- trigonal NiPtS₂ (P-3m1): PBE density of electronic states g(E) within roughly 0.2 eV on either side of the Fermi level 0.561 states/eV per atom, ⟨v_F⟩ 3.404 10⁵ m/s
- monoclinic In₂GaAs₃ (Cm): PBEsol lattice constant a 21.83 Å, length of lattice vector b 4.203 Å, c lattice constant 7.295 Å, crystallographic density D_x 5.512 g/cm^3, average distance from each atom to its closest neighbor 2.532 Å, cell angle beta (conventional cell) 109.4 °
- monoclinic Zr₄Si₅P₃ (Pm), in the Zr₄As₅P₃ lattice: LDA density of electronic states g(E) within roughly 0.4 eV on either side of the Fermi level 0.436 states/eV per atom
- cubic CuZr (Pm-3m), +1% strain applied along the [110] axis: r²SCAN volume 17 A^3/atom
- orthorhombic ZrTa₂NbN₄ (Cmmm), under 3 GPa pressure: r2SCAN+rVV10 density of electronic states g(E) within roughly 0.2 eV on either side of the Fermi level 0.371 states/eV per atom
- 2H-CuAlO2 (P63/mmc), -2.4% biaxial strain in the (0001) plane: r²SCAN computed band gap 2.2 eV
- hcp tantalum: PBE volume 19 A^3/atom [experiment: Ta (P-421m): volume 18.34 Å³/atom (diffraction)]
- Sn2SSe (P4/nmm): SevenNet-l3i5 (machine-learned potential) formation energy per atom -0.4 eV per atom
- trigonal SiSn (P3m1): PBEsol density of electronic states g(E) within roughly 0.4 eV on either side of the Fermi level 0.166 states/eV per atom
- orthorhombic Ge₃Si₃N₈ (Imm2), -4.5% [100] uniaxial strain, lateral dimensions fixed: HSE06@PBE computed band gap 3.6 eV
- orthorhombic LiYAgP₂ (Pmmm), +1% strain applied along the [010] axis: PET-MAD-S 1.6 (machine-learned potential) volume 18 A^3/atom
- cubic indium monotelluride (F-43m): PET-MAD-S 1.6 (machine-learned potential) volume 41 A^3/atom [experiment: InTe (Fm-3m): volume 29.22 Å³/atom (diffraction)]